Calculated properties

| compound | space group | system | method | remark | result | observed |
|---|---|---|---|---|---|---|
| InMgAgSe3 | I-42d, #122 | - | HSE06 | - | calculated least direct gap 1.73 eV; calculated band gap with spin-orbit coupling 1.63 eV | - |
| CrBa3O6 | R-3, #148 | - | PBEsol | - | calculated least direct gap 0.78 eV | - |
| SnZnCs2Te4 | I-42m, #121 | - | HSE06 | - | calculated least direct gap 2.07 eV; calculated band gap with spin-orbit coupling 1.25 eV | - |
| AlInZnO4 | Cmcm, #63 | - | HSE06 | - | calculated least direct gap 3.51 eV; calculated band gap with spin-orbit coupling 3.34 eV | - |
| AuAgBa4O6 | Cmcm, #63 | - | HSE06 | - | calculated least direct gap 3.15 eV | - |
| SmBi2O4Br | P4/mmm | - | HSEsol | 4f levels left out | calculated least direct gap 2.76 eV; calculated band gap with spin-orbit coupling 1.87 eV | - |
| CaCs2F4 | I4/mmm, #139 | - | HSE06 | - | calculated least direct gap 8.35 eV | - |
| VScO4 | P2, #3 | spin-restricted | r2SCAN | - | calculated least direct gap 1.53 eV | VScO4 (I41/amd): optical gap = 3.49 eV (77 K, lowest band of the luminescence excitation spectrum) |
| TeSe3O | P1, #1 | - | HSE06 | - | calculated least direct gap 2.11 eV; calculated band gap with spin-orbit coupling 1.71 eV | - |
| Mg3Mo2O9 | P21/m | - | HSE06 | - | calculated least direct gap 5.43 eV | - |
| BaMg2O3 | P-3m1 | - | HSE06 | - | calculated least direct gap 3.09 eV | - |
| SnHf3O8 | P2, #3 | - | HSEsol | - | calculated least direct gap 5.71 eV; calculated band gap with spin-orbit coupling 5.59 eV; density 9.10 g/cm³; energy above competing phases 44 meV/atom | - |
| Sr2CaP2O8 | R-3m, #166 | - | HSE06 | - | calculated least direct gap 7.58 eV; calculated band gap with spin-orbit coupling 7.40 eV | - |
| SnIn5Sb3Te | P1, #1 | - | r2SCANh | - | calculated least direct gap 0.42 eV; density 5.57 g/cm³; energy above competing phases 4 meV/atom | - |
| LaPO4 | P2_1/c, #14 | - | HSE06 | - | calculated least direct gap 7.60 eV; density 5.03 g/cm³; energy above competing phases -160 meV/atom | band gap = 8.7 eV, density = 5.08 g/cm³ (monazite, calculated from cell) |
| Bi2SrO6 | P-31m, #162 | - | HSE06 | - | calculated least direct gap 2.95 eV | - |